We ran DFT-PBEsol on BaGa₄O₇ (C2/c) and found that its theoretical widest gap near the Fermi level is 2.471 eV and its theoretical gap between filled and empty levels is 2.471 eV.
When a neutral V_Mg center (site 2 of 4) in ordered Mg₀.₈₇₅Zn₀.₁₂₅O (Pmmm) (simulation box of 32 atoms) is calculated with DFT-r2SCAN, the theoretical widest gap near the Fermi level is 4.582 eV and the theoretical gap between filled and empty levels is 0.000 eV.
When K2NiF4-type Ca₂O₄Si (I4/mmm) is calculated with DFT-HSE06, the theoretical widest gap near the Fermi level is 6.124 eV and the theoretical gap between filled and empty levels is 6.124 eV.
We ran DFT-HSE06 on a neutral Hg-on-Zn antisite (site 2 of 2) in Hg3Zn4S7 (I-4m2) (28-atom cell) and found that its theoretical widest gap near the Fermi level is 1.603 eV and its theoretical gap between filled and empty levels is 1.603 eV.
When Sr substituting for K in KBa2O6I (R-3) (1 in 4) is calculated with DFT-PBEsol, the theoretical widest gap near the Fermi level is 2.448 eV and the theoretical gap between filled and empty levels is 0.000 eV.
We ran DFT-HSE06 on a W_Cr center in Cr₂H₄K₂MgO₁₀ (P1̄) (on 1 of 6 sublattice sites) and found that its theoretical widest gap near the Fermi level is 4.507 eV and its theoretical gap between filled and empty levels is 4.507 eV.
When a Sr_Ba center in Ba₂IrNbO₆ (Fm3̄m) (on 1 of 8 sublattice sites) is calculated with SOGGA11-X, the theoretical widest gap near the Fermi level is 5.370 eV and the theoretical gap between filled and empty levels is 5.370 eV.
We ran DFT (LDA) on a neutral V_Se center in CsCuSe (Cmcm) (simulation box of 36 atoms) and found that its theoretical widest gap near the Fermi level is 1.357 eV and its theoretical gap between filled and empty levels is 1.357 eV.
We ran DFT-HSE06 on Ca substituting for Ba in tetragonal BaTiO3 (P4mm) (1 in 8) and found that its theoretical widest gap near the Fermi level is 3.339 eV and its theoretical gap between filled and empty levels is 3.339 eV. Experimentally, BaTiO3 (P4mm) has a band gap of 3.2 eV (undoped).
We ran HISS on a neutral Oᵢ center in AlGa₂In₃Sb₆ (P2) (simulation box of 24 atoms) and found that its theoretical widest gap near the Fermi level is 0.971 eV and its theoretical gap between filled and empty levels is 0.971 eV.
When a S_Cl center (site 3 of 3) in a sheet of Cl₃INV (16.7% S doping) is calculated with HISS (remark: doubtful), the theoretical widest gap near the Fermi level is 1.572 eV, the net spin moment of the cell is 0.000 μB and the largest spin moment on one atom is 0.570 μB.
When a Cd_In center in ordered In₀.₂₅Al₀.₇₅N (Cmmm) (on 1 of 4 sublattice sites) is calculated with DFT-HSE06 (remark: doubtful: the k-mesh, or the interpolation on it, may be too coarse), the theoretical widest gap near the Fermi level is 3.214 eV, the net spin moment of the cell is 1 μB and the largest spin moment on one atom is 0.125 μB.
When a neutral Te-on-Ge antisite in Ba2GeTe2F2 (P-4m2) (28-atom cell) is calculated with CAM-B3LYP+SOC, the theoretical widest gap near the Fermi level is 3.025 eV and the theoretical gap between filled and empty levels is 3.025 eV.
When a neutral Li_La center in double perovskite La₂LiO₆Re (simulation box of 40 atoms) is calculated with HSEsol, the theoretical widest gap near the Fermi level is 1.660 eV, the theoretical gap between filled and empty levels is 1.047 eV, the net spin moment of the cell is 6 μB and the largest spin moment on one atom is 1.037 μB.
When a Sc_Pt center in 1T-PtS₂ (on 1 of 9 sublattice sites) is calculated with DFT-HSE06, the theoretical widest gap near the Fermi level is 1.223 eV and the theoretical gap between filled and empty levels is 0.000 eV. In the lab, undoped PtS2 (P-3m1) shows a band gap of 0.95 eV (layer-type structure).
When a neutral Ga_Te center in AlGaMgSe₃Te (P1) (simulation box of 35 atoms) is calculated with DFT-PBEsol (remark: doubtful), the theoretical widest gap near the Fermi level is 0.405 eV.
When MoO₂ (Fm3̄m) is calculated with DFT-HSE06, the theoretical widest gap near the Fermi level is 2.587 eV, the theoretical gap between filled and empty levels is 2.587 eV and the largest spin moment on one atom is 1.474 μB.
We ran DFT-HSE06 on Br substituting for Cl (site 1 of 2) in Cs4AuHCl2 (P2/m) (1 in 8) and found that its theoretical widest gap near the Fermi level is 3.275 eV and its theoretical gap between filled and empty levels is 3.275 eV.
When a neutral Sr vacancy (site 1 of 5) in Sr5Ca3Si4 (Pm) (24-atom cell) is calculated with DFT-HSE06, the theoretical widest gap near the Fermi level is 0.652 eV, the theoretical gap between filled and empty levels is 0.000 eV and the net spin moment of the cell is 2 μB.
We ran DFT-HSE06 on an As_Se center (site 2 of 2) in ordered Cd₀.₄Hg₀.₆S₀.₆Se₀.₄ (Imm2) (on 1 of 6 sublattice sites) and found that its theoretical widest gap near the Fermi level is 0.474 eV and its theoretical gap between filled and empty levels is 0.000 eV.
We ran DFT-r2SCAN on a neutral V_F center in Co₂F₆Pb (P3̄1m) (simulation box of 27 atoms) and found that its theoretical widest gap near the Fermi level is 0.969 eV.
When an O_N center (3-fold site) in H₈KN₃ (C222₁) (on 1 of 18 sublattice sites) is calculated with OFR2, the theoretical widest gap near the Fermi level is 1.997 eV and the theoretical gap between filled and empty levels is 0.000 eV.
We ran DFT-HSE06 on RuSi4P4 (P1) and found that its theoretical widest gap near the Fermi level is 2.239 eV and its theoretical gap between filled and empty levels is 2.239 eV. When RuSi4P4 (P1) is measured, the optical gap is 1.9 eV (at an unstated temperature, by diffuse reflectance).
When a neutral V_K center (site 2 of 2) in I₆K₂LaRb (R3) (simulation box of 30 atoms) is calculated with HISS, the theoretical widest gap near the Fermi level is 4.904 eV, the theoretical gap between filled and empty levels is 0.000 eV, the net spin moment of the cell is 1 μB and the largest spin moment on one atom is 0.146 μB.